Task: estimate the MACE-MPA-0+D3(BJ) (machine-learned potential) result for HfZrP₂I₂ [#6].
Answer: alloy formation enthalpy from the P3m1 parent compounds ZrPI and HfPI -5.877 meV atom⁻¹

Q: What does rSCAN give for a two-dimensional crystal of MoSeS [#164] (2 layers)?
A: The electron affinity χ is 4.74 eV.

Q: What does HSE06@PBE give for the (100) surface of GeSi4 [C2/m] (5.6 Å film, hydrogen-capped)?
A: The calculated bandgap is 2.60 eV.
As measured, Si0.8Ge0.2 (alloy, amorphous) has an optical gap of 1.62 eV (film, hydrogenated (a-Si1-xGex:H), glow discharge).

Task: estimate the PBE+D3(BJ) result for NbWTe₄ [#31].
Answer: volume per atom 24.7 Å³ per atom

Task: estimate the r²SCAN result for a neutral O interstitial in ScZnInO4 [R3m] (under +3% of biaxial strain in the (0001) plane, 28-atom cell, from the pure elements) (remark: doubtful: it includes the strain energy of another functional's geometry).
Answer: E_form 0.84 eV

Task: estimate the SevenNet-0 (machine-learned potential) result for Rb₂BiSbAl₂O₇ [#156].
Answer: volume per atom 19.3 Å³ per atom

Task: estimate the PBE result for MgLaTl [#189].
Answer: formation energy from the elements -0.38 eV atom⁻¹

Q: What does PBEsol give for cubic SrF₂?
A: The volume per atom is 16.0 Å³ per atom.
Experimentally, SrF2 (Fm-3m) has a volume of 15.54 Å³/atom (diffraction).

Task: estimate the PBEsol result for GeSn4 [C2/m].
Answer: lattice parameter a 7.800 Å, b 4.512 Å and lattice constant c 18.61 Å

Task: estimate the vdW-DF-C09 result for a two-dimensional crystal of Sb₄S₃Te₃ [#8] (1 layer) (remark: doubtful).
Answer: ionization energy 5.04 eV

Task: estimate the PBEsol result for the VCoNiSi₃(11-20) surface [#160] (5.7 Å film).
Answer: average nearest-neighbor distance 2.267 Å, distance between the top and bottom atomic planes of the slab 3.885 Å and minimum nearest-neighbour distance 2.230 Å

Task: estimate the PBE result for the Ga₅P₄As(010) surface [#8] (5.9 Å film).
Answer: specific surface energy 0.75 J/m2

Q: What does r²SCAN give for Pb₇S₆Se [#12] (remark: doubtful)?
A: The hole eff. mass (directional harmonic avg.) is 0.148 m0.

Task: estimate the PBEsol+D3(BJ) result for Cd₃HgTeS₃ [#8] (remark: doubtful: it includes the strain energy of another functional's geometry).
Answer: formation energy from the elements -0.45 eV atom⁻¹

Q: What does PBEsol+D3 give for a slab cut parallel to the (11-20) plane of KO₃Br (about 12 Å thick)?
A: The calculated smallest valence-to-conduction band gap at the same k-point is 3.885 eV.

Q: What does r2SCAN+rVV10 give for a two-dimensional crystal of ZnWO₄ [#15] (3 layers)?
A: The cleaving energy is 0.44 J/m2.